DFT (PBEsol) gives ZrCu₂Zn (Fm-3m, cubic) a logarithmic average phonon frequency ω_log of 10.9 meV and an electron–phonon coupling constant times mean square phonon energy of 72 meV².
r2SCAN meta-GGA gives Hf₃SnO₈(021) (P2, monoclinic) a surface energy per unit area of 1.61 J/m^2.
r²SCAN's bands fitted to HSE06's (with spin-orbit coupling) predicts that ZnAl₂O₄ spinel (Fd-3m, cubic) has an E_CBM − E_VBM of the bands used (HSE06+SOC) of 5.98 eV.
r²SCAN, with independent particles predicts that NdRh₃H₆ (Cm, monoclinic) has a thin-film extinction coefficient (k) at λ = 365 nm of 1.31 and a thin-film refractive index (n) at λ = 365 nm of 2.61.
r²SCAN, from the Fermi surface predicts that Ta₂CoAl₈ (P4/mmm, tetragonal) has a ⟨ω_p⟩ of 4.77 eV.
r2SCAN meta-GGA predicts that V₄FeGa (C2/m, monoclinic) has a ρ of 6.82 g cm⁻³, an energy above the convex hull of competing phases of 108 meV/atom, a cohesion energy of 4.48 eV atom⁻¹ and a N(E_F) of 0.57 per eV per atom.
r2SCAN meta-GGA predicts that TiVB2 (Amm2) has a ΔH_f of -0.89 eV atom⁻¹.
r2SCAN meta-GGA predicts that rock-salt GaTe (Fm-3m) has a bulk elastic modulus of 54 GPa. In experiments on GaTe (C2/m), the bulk modulus is 36.1 GPa (high-pressure diffraction).
r²SCAN+U predicts that Ca₂VO₃ (P-3m1, trigonal) has a bulk elastic modulus of 137 GPa.
r2SCAN meta-GGA predicts that Mg₂AsN₃ (Cmc2₁, orthorhombic) has a high-frequency dielectric constant of 4.40, a lowest Γ-point optical vibrational wavenumber of 190 cm^-1, a max. Gamma-point phonon frequency (incl. LO/TO splitting) of 915 cm^-1 and an average frequency of the IR-active modes of 474 cm^-1.
r²SCAN+rVV10 predicts that Ag₂TeS₂(11-1) (C2/m, monoclinic) has a surface energy per unit area of 0.35 J/m^2.
r²SCAN+rVV10 gives CuAl2-type Ta₂Ni (I4/mcm, tetragonal) a bulk elastic modulus of 237 GPa.
r2SCAN meta-GGA gives Fe2Ni3 (C2/m) a largest site-resolved magnetic moment of 3.03 μB, a saturation magnetization of 1.68 T, a magnitude of the spin polarization at the Fermi level of 59 % and a FM stabilisation energy against the most favourable competing order of 88 meV per magnetic atom. In the lab, Fe0.4Ni0.6 (alloy, Fm-3m) shows a saturation moment per atom of 1.45 μB.
derived from AMSET without the carriers' screening of phonons (r²SCAN's bands fitted to HSE06's, with spin-orbit coupling), and from the phonons' Boltzmann equation (r²SCAN) gives Ca₃SnSe₄ (P4/mmm, tetragonal) a maximum p-type thermoelectric figure of merit at 600 K (κ_L scaled from 300 K) of 0.276.
r2SCAN meta-GGA predicts that CaPbZr2O6 (Pmc21) has a G of 75 GPa and a Young's modulus E of 186 GPa.
HSE06 hybrid DFT gives Pb(HCO₂)₂ (P2₁2₁2₁, orthorhombic) a calculated band gap of 5.21 eV.
Meep, on r²SCAN+rVV10 with the gap of HSE06 gives VTe (P4/nmm, tetragonal) an extinction ratio of the wire-grid polariser at a wavelength of 193 nm of 16.4 dB and a TM transmittance of the wire-grid polarizer at 193 nm of 27 %.
r²SCAN+rVV10 gives Ag₂MgSiTe₄ (I-42m, tetragonal) a ρ of 5.25 g cm⁻³, an energy above the convex hull of competing phases of 30 meV/atom and a cohesion energy of 3.17 eV atom⁻¹.
HSE06 hybrid DFT predicts that CaPbTe₂ (P4/mmm, tetragonal) has a calculated smallest direct gap of 1.43 eV.
HSE06 hybrid DFT gives CaTm₂O₄ (Fd-3m, cubic) a lattice thermal conductivity along the a axis at 300 K from the Boltzmann transport equation with HSE06 of 14.74 W/m·K, a HSE06-BTE κ_l ∥ b at 300 K of 14.74 W/m·K, a lattice part of the thermal conductivity parallel to c at 300 K (Boltzmann transport theory, HSE06 hybrid DFT) of 14.74 W/m·K, a Λ_50 at 300 K (phonon BTE, HSE06) of 167.4 nm, a HSE06-BTE average κ_lat at 300 K with no isotope scattering of 14.76 W/m·K and a τ_4ph⁻¹/τ_tot⁻¹ for heat-carrying phonons at T = 300 K (HSE06, Boltzmann equation) of 3.4 %.
r2SCAN meta-GGA predicts that Th₂PbC (P6₃/mmc, hexagonal) has a bulk elastic modulus of 87 GPa.
r2SCAN meta-GGA gives SrGa₂As₂ (P2/m, monoclinic) a calculated band gap of 0.57 eV.
PBEsol, for the best-conducting or the mean polarisation predicts that SrPt₆As₂ (Pa-3, cubic) (wavelength: 532, thickness: 10) (remark: above a zero of ε1 at 1.96 eV that is too damped to count) has an energy of the first plasmon for the polarisation of highest conductivity or averaged over polarisations of 22.34 eV.
r2SCAN meta-GGA gives the (301) surface of MgPt8 (I4/mmm) an electron work function of 5.35 eV.